Computed values

crystal & space group & case & functional & remark & result & experiment \\
\hline
NbTiSi2 & P-6m2 & - & SCAN & - & volume 15 Å³/atom & - \\
GaAlAsSb & P3m1 & - & DFT-r2SCAN & - & shear modulus (Hill average) 38.99 GPa; Young's modulus (Hill average) 97.14 GPa; elastic constant C11 122.8 GPa; elastic constant C12 41.45 GPa; elastic constant C13 26.79 GPa & - \\
Cd3Zn3S5Se & P3m1 & - & PET-OMat-S (machine-learned potential) & - & bulk modulus 57 GPa & - \\
Ba2NI & R-3m & - & DFT-PBE & - & hole mass (harmonic mean over directions) 1.701 m_e & - \\
In2Ga2Al3Sb7 & I-4m2 & - & DFT-PBEsol & - & hole mass (harmonic mean over directions) 0.072 m_e & - \\
ordered Mg0.75Zn0.25O & Pm-3m & under uniaxial strain of +1% in the [110] direction, other dimensions fixed & DFT-PBE & - & lowest optical phonon at the zone centre (negative if imaginary) 174.2 cm⁻¹; mean electronic relative permittivity 3.747; long-wavelength refractive index (mean over directions) 1.936 & - \\
orthorhombic tridymite (SiO2) & C222_1 & - & BLYP & - & energy of formation -2.9 eV/atom & SiO2 (cristobalite): formation enthalpy = -909.5 kJ/mol, or -3.142 eV/atom (298 K) \\
CuAu-ordered In0.5Ga0.5Sb & - & - & DFT (LDA) & - & volume 31 Å³/atom & - \\
montroydite (HgO) & Pnma & +0.75% shear deformation between [001] and [100] & r2SCAN+D3(BJ) & - & calculated smallest direct gap 1.818 eV & - \\
fluorite-type CoSi2 & Fm-3m & biaxial ε∥ = +3%, (001) plane & DFT-PBE & - & volume 13 Å³/atom & unstrained CoSi2 (Fm-3m): volume = 12.87 Å³/atom (diffraction) \\
C15 TaV2 & - & keeping the HfV2 lattice & DFT (LDA) & - & density of states within about 0.2 eV of the Fermi level 1.421 states/eV per atom & - \\
NiAs-type NbS & - & - & GFN1-xTB (tight binding) & doubtful: it relaxed to a cell whose proportions differ from the given one's by over 8% & volume 16 Å³/atom & volume = 15.42 Å³/atom (diffraction) \\
GaSiGe2 & P1 & P1 configuration, 62% heteroatomic pairs & DFT-PBE & doubtful: it includes the strain energy of another functional's geometry & energy relative to the P2 order -3.121 meV/atom & - \\
YNbO4 & Cmmm & - & PET-OMat-S (machine-learned potential) & - & lowest optical phonon at the zone centre (negative if imaginary) -216.7 cm⁻¹ & - \\
wurtzite AlSb & - & - & PBE+D3(BJ) & - & energy relative to the zinc blende structure 8.13 meV/atom & - \\
half-Heusler ZrNiGe & F-43m & - & MACE-MPA-0 (machine-learned potential) & - & energy of formation -0.7 eV/atom & - \\
PbBi2SnO6 & R3 & +2% biaxial (10-10) strain at constant perpendicular cell length & DFT (LDA) & doubtful: the k-points may have missed a band edge, or a crossing of bands & mean electron mass 0.90 m_e & - \\
Y2Si3As4O3 & P-42_1m & - & SevenNet-0 (machine-learned potential) & - & shear modulus (Hill average) 16.86 GPa; Young's modulus (Hill average) 46.06 GPa; elastic constant C11 92.12 GPa; elastic constant C12 46.52 GPa; elastic constant C13 47.94 GPa; elastic constant C33 60.46 GPa & - \\
ScTeCl & - & two-dimensional crystal, +1% in-plane biaxial strain & HSEsol & - & calculated band gap 1.7 eV & - \\
Ta2O5 & Pmmn & - & DFT-PBEsol & - & hole mass (harmonic mean over directions) 2.181 m_e & - \\
MoSSe & - & sheet & DFT (LDA) & doubtful & electron affinity 4.5 eV & - \\
LiGaIr4O8 & F-43m & - & DFT-PBE & - & energy of formation -0.7 eV/atom & - \\
Ag5Pb2O6 & P-31m & - & vdW-DF-C09 & - & volume 15 Å³/atom & volume = 15.03 Å³/atom (diffraction) \\
WSeTe & - & two-dimensional crystal, +2.4% in-plane biaxial strain & Stillinger-Weber (force field) & - & energy relative to the unstrained cell 14.82 meV/atom; mean in-plane stress, positive in tension 2.766 N/m & - \\
GaSb3Te6 & - & two-dimensional crystal & DFT-PBEsol & doubtful: it includes the strain energy of another functional's geometry & energy of formation -0.1 eV/atom & - \\
ordered AlP0.4As0.6 & R3m & biaxial ε∥ = +1%, (0001) plane & DFT-PBE & - & static permittivity 11 & - \\
Sn2ZrTiO6 & Pmm2 & +1% uniaxial strain along [001] & DFT-PBE & - & energy relative to the unstrained cell 0.134 meV/atom; uniaxial stress, positive in tension 0.224 GPa & - \\
ordered MgTe0.25Se0.75 & R3m & - & DFT (LDA) & - & hole mass (harmonic mean over directions) 0.446 m_e & - \\
LiRuZn2 & Fm-3m & - & MACE-MPA-0 (machine-learned potential) & without LO-TO splitting & top optical phonon 340 cm-1 & - \\
ordered Al0.25In0.75As & P-43m & keeping the AlGa3As4 lattice & DFT (LDA) & without LO-TO splitting & top optical phonon 421 cm-1 & - \\
In6Se5S & - & sheet, +1% biaxial strain in its plane & DFT-PBE & - & energy relative to the unstrained cell 1.346 meV/atom; mean in-plane stress, positive in tension 0.617 N/m; hole mass (harmonic mean over directions) 3.426 m_e & - \\
wurtzite ZnS & P63mc & +1% biaxial strain in the (0001) plane & DFT-PBE & - & static permittivity 9 & unstrained ZnS (phase not stated): static permittivity = 8.4 \\